Simulation summary

As measured, BiVO4 (I41/amd) has a highest zone-centre phonon of 858 cm⁻¹ (Raman). When tetragonal zircon BiVO4 [I41/amd] is calculated with r²SCAN (remark: without LO-TO splitting), the maximum zone-center phonon frequency (no LO-TO splitting) is 876 cm⁻¹.
We ran SevenNet-l3i5 (machine-learned potential) on MgFe2SiP [I4mm] (on the lattice of CdFe2SiP) (remark: without LO-TO splitting) and found that its maximum zone-center phonon frequency (no LO-TO splitting) is 431 cm⁻¹.
We ran MACE-MPA-0 (machine-learned potential) on Zr$_2$InC [R$\bar{3}$m, #166] (remark: without LO-TO splitting) and found that its maximum zone-center phonon frequency (no LO-TO splitting) is 479 cm⁻¹.
We ran vdW-DF2 on hcp Al [P63/mmc] (+1.6% uniaxial strain along [0001]) (remark: without LO-TO splitting) and found that its maximum zone-center phonon frequency (no LO-TO splitting) is 248 cm⁻¹.